Simulation summary

orthorhombic ZrTiGe2 (space group Pmmn, No. 59) (at 3 GPa) was studied in DFT (PBEsol), where its mean atomic volume equals 16.8 Å³/atom.
orthorhombic Cu2NiSn (space group Amm2, No. 38) was studied in PET-OMat-S (machine-learned potential), where its VRH shear modulus G equals 47.55 GPa and its modulus of elasticity (Hill average) equals 126.7 GPa.
trigonal Al2NP (space group P3m1, No. 156) (+2.4% biaxial strain in the (0001) plane) was studied in DFT (PBEsol), where its strain perpendicular to the (0001) plane equals -1.229 %.
A sheet of Mo2SeS3 (+1.6% biaxial strain in its plane) was studied in GLLB-SC, where its calculated band gap equals 1.81 eV.
monoclinic SnGeSi2O8 (space group C2, No. 5) (+1% biaxial strain in the (010) plane) was studied in DFT (PBE), where its mean atomic volume equals 16.5 Å³/atom.
zinc-blende GaBi (space group F-43m) (-1% biaxial strain in the (110) plane) was studied in PET-MAD-S 1.6 (machine-learned potential), where its mean atomic volume equals 31.7 Å³/atom.
orthorhombic NiPdGe2 (space group Pmn2_1, No. 31) (-4.5% biaxial strain in the (001) plane) was studied in DFT (r2SCAN), where its mean atomic volume equals 14.3 Å³/atom.
Within DFT (r2SCAN), monoclinic niobium diantimonide (NbSb2) (space group C2/m, No. 12) (-3.6% biaxial strain in the (010) plane) is found to have a length of lattice vector a of 9.915 Å, a lattice constant b of 3.789 Å, a unit-cell parameter c of 8.095 Å, a mass per unit volume of 8.492 g cm⁻³, an avg. NN distance rNN of 2.810 Å and a minimum distance from Sb to its nearest neighbors of 2.735 Å. As measured, NbSb2 (C2/m) has a = 10.233, b = 3.63, c = 8.329 Å (powder X-ray diffraction, on the paper's own axes). As measured, unstrained NbSb2 (monoclinic, C2/m) has a density of 8.22 g/cm³.
A sheet of BiSbTe3 was studied in HSE06@PBE, where its calculated minimum direct band gap equals 1.338 eV.
InAl2N3 (space group Cm) was studied in DFT (PBEsol), where its minimum distance from N to its nearest neighbors equals 1.842 Å and its distance from nitrogen to the furthest atom in its first coordination sphere equals 2.155 Å.
InBi (space group F-43m) was studied in PET-OMat-S (machine-learned potential), where its heat of formation equals 0.03 eV/atom.
Within DFT (PBEsol), MgSiN2 (space group R3m) (on the lattice of MgGeN2) is found to have a calculated minimum direct band gap of 1.010 eV. As measured, MgSiN2 (Pna21) has a smallest direct gap of 6.35 eV (film, optical transmittance).
trigonal HfTi3Nb2N6 (space group P3m1, No. 156) (at 6 GPa) was studied in CHGNet 0.3.0 (machine-learned potential), where its mean atomic volume equals 10.2 Å³/atom.
cinnabar CdTe (space group P3121) was studied in HSE06@PBE, where its calculated minimum direct band gap equals 0.894 eV. As measured, CdTe (zincblende, F-43m) has a band gap of 1.56 eV (300 K).
tetragonal Ca6PSbCl6 (space group P4/mmm, No. 123) was studied in DFT (PBE), where its mass per unit volume equals 2.511 g cm⁻³, its avg. NN distance rNN equals 2.866 Å, its length of lattice vector a equals 5.858 Å, its unit-cell parameter c equals 11.68 Å and its mean distance between the antimony site and the 6 closest atoms equals 2.973 Å.
Within PET-OMAD-S+D3(BJ) (machine-learned potential), Zn2SeTe (space group R3m) (remark: without LO-TO splitting) is found to have a top zone-centre optical mode of 224 cm^-1.
rhombohedral lithium manganese phosphate (LiMnPO4) (space group R-3, No. 148) was studied in PBE+U (remark: not the ground state; doubtful: it includes the strain energy of another functional's geometry), where its energy relative to the Pnma phase equals 84.03 meV per atom.
Within DFT (PBE), a two-dimensional structure of ScSbSe2Te (+1% biaxial strain in its plane) is found to have a frequency of the lowest Γ-point optical mode (negative values denote imaginary frequencies) of 49.22 cm^-1.
Within HSE06@PBE, orthorhombic SiCO4 (space group Cmmm, No. 65) (at 1 GPa) is found to have a calculated band gap of 4.20 eV.
orthorhombic PdFe2 (space group Fmmm, No. 69) was studied in DFT (r2SCAN), where its average DOS within approximately ±0.2 eV of the Fermi level equals 0.830 states/eV per atom, its average vF equals 3.473 10⁵ m/s, its spin polarization around the Fermi energy equals -67.40 % and its highest spin moment of any atom equals 3.066 μ_B.
Within DFT (PBEsol), Ca2ZrTiO6 (space group Amm2) (on the lattice of Pb2ZrTiO6) (remark: without LO-TO splitting) is found to have a top zone-centre optical mode of 752 cm^-1.
Within DFT (PBE), orthorhombic ZrMoCo6 (space group Pmm2, No. 25) is found to have a mean atomic volume of 12.4 Å³/atom.
Within DFT (PBE), monoclinic IrCo2 (space group C2/c, No. 15) (-2.25% biaxial strain in the (001) plane, other dimensions held) is found to have an avg. NN distance rNN of 2.512 Å, a minimum distance from Co to its nearest neighbors of 2.511 Å and a distance from cobalt to the furthest atom in its first coordination sphere of 2.564 Å.
Within DFT-LDA, tetragonal lanthanum vanadate (space group I4_1/amd, No. 141) (+3% biaxial strain in the (100) plane) is found to have a total energy per atom referenced to zero strain of 23.63 meV per atom and an average in-plane stress (σxx + σyy)/2 (tensile > 0) of 8.035 GPa.